First-principles data

Within PBEsol, W2Mo5N7 (P-6m2) is found to have a mean atomic volume of 10.0 Å³ per atom.
Within r2SCAN, CrTiCSi (R3m) is found to have a mean atomic volume of 11.9 Å³ per atom.
TiSiC2 (P3m1) was studied in SevenNet-0 (machine-learned potential), where its mean atomic volume equals 11.7 Å³ per atom.
hexagonal WSi2 (P6222) was studied in PBEsol, where its mean atomic volume equals 13.3 Å³ per atom. Measurements on WSi2 (I4/mmm) find a volume of 13.48 Å³/atom (diffraction).
Within PBEsol, YRbS2 (R-3m) (under biaxial strain of -1% in the (11-20) plane) is found to have a mean atomic volume of 26.2 Å³ per atom. In the lab, unstrained YRbS2 (R-3m) shows a volume of 26.95 Å³/atom (302 K, diffraction).
Within PBE+U, MnBiLiO4 (Imma) is found to have a mean atomic volume of 13.7 Å³ per atom.
Within PET-OMat-S (machine-learned potential), AgInSn (Amm2) (remark: doubtful: it relaxed to a cell whose proportions differ from the given one's by over 8%) is found to have a mean atomic volume of 23.9 Å³ per atom.
CrHfCN (P3m1) was studied in PBEsol, where its mean atomic volume equals 10.0 Å³ per atom.
Ge8S3Se2Te3 (C2/m) (at p = 3 GPa) was studied in PBEsol, where its mean atomic volume equals 21.2 Å³ per atom.
Within PBE, Ti2N2O (Cmc21) is found to have a mean atomic volume of 16.7 Å³ per atom.
L12 LaSn3 (Pm-3m) was studied in r2SCAN, where its mean atomic volume equals 27.6 Å³ per atom. In experiments on LaSn3 (Pm-3m), the volume is 27.17 Å³/atom (diffraction).
Within RPBE+D3, Cu2TeSe (P-6m2) is found to have a mean atomic volume of 18.8 Å³ per atom.
CuCo2 (P-3m1) was studied in MACE-MPA-0 (machine-learned potential), where its mean atomic volume equals 11.2 Å³ per atom.
Within r²SCAN+D4, cristobalite-like boron phosphate is found to have a mean atomic volume of 10.4 Å³ per atom. In experiments on BPO4 (I-4), the volume is 10.38 Å³/atom (diffraction).
Cu2Al2Se3Te (C2) (+1.6% uniaxial strain along [100]) was studied in PBE, where its mean atomic volume equals 23.8 Å³ per atom.
SnGe3Se4 (Cmmm) was studied in PBEsol, where its mean atomic volume equals 22.6 Å³ per atom.
Sr3P4 (Fdd2) was studied in SevenNet-0 (machine-learned potential), where its mean atomic volume equals 26.4 Å³ per atom. In the lab, it shows a volume of 25.90 Å³/atom (diffraction).
Within SevenNet-l3i5 (machine-learned potential), Ga5PAs2Sb2 (Imm2) is found to have a mean atomic volume of 25.2 Å³ per atom.
Within r2SCAN, Pb2Bi2O7 (Fd-3m) is found to have a mean atomic volume of 15.6 Å³ per atom.
TiBiO3 (Pm-3m) was studied in revTPSS, where its mean atomic volume equals 12.3 Å³ per atom.
PdCuNa4F8 (P-1) (under biaxial strain of +1.2% in the (001) plane) was studied in MACE-MPA-0+D3(BJ) (machine-learned potential), where its mean atomic volume equals 13.1 Å³ per atom.
Within rev-vdW-DF2, MnPSe3 (C2/m) is found to have a mean atomic volume of 22.8 Å³ per atom.
Within PBE, hafnium germanate (Cmmm) is found to have a mean atomic volume of 11.4 Å³ per atom. Measurements on HfGeO4 (I41/a) find a volume of 10.34 Å³/atom (diffraction).
Within AM05, Cd3ZnSeTe3 (R3m) is found to have a mean atomic volume of 31.1 Å³ per atom.
Within PET-OMat-S (machine-learned potential), CuPr2S4 (I4/mmm) is found to have a mean atomic volume of 21.6 Å³ per atom.
Ni3Fe (Pmmn) was studied in PBE, where its mean atomic volume equals 11.1 Å³ per atom. Experiment gives Ni3Fe (Pm-3m) a volume of 11.14 Å³/atom (diffraction).
Within MACE-MPA-0 (machine-learned potential), CuGd2S4 (I4/mmm) is found to have a mean atomic volume of 20.5 Å³ per atom.
Within MACE-MPA-0 (machine-learned potential), W4NbC5 (P-6m2) is found to have a mean atomic volume of 10.5 Å³ per atom.
Within PBE+D3(BJ), InGa3Se2S2 (P3m1) (-1.5% uniaxial strain along [1-100]) is found to have a mean atomic volume of 24.0 Å³ per atom.
Within PBEsol+D3, KLaSn2O6 (Fm-3m) is found to have a mean atomic volume of 13.5 Å³ per atom.
LaAl2BiO6 (R32) was studied in PBEsol, where its mean atomic volume equals 10.8 Å³ per atom.
mu-Nb6Fe7 (R-3m) (+1% biaxial strain in the (0001) plane) was studied in SevenNet-l3i5 (machine-learned potential), where its mean atomic volume equals 14.4 Å³ per atom.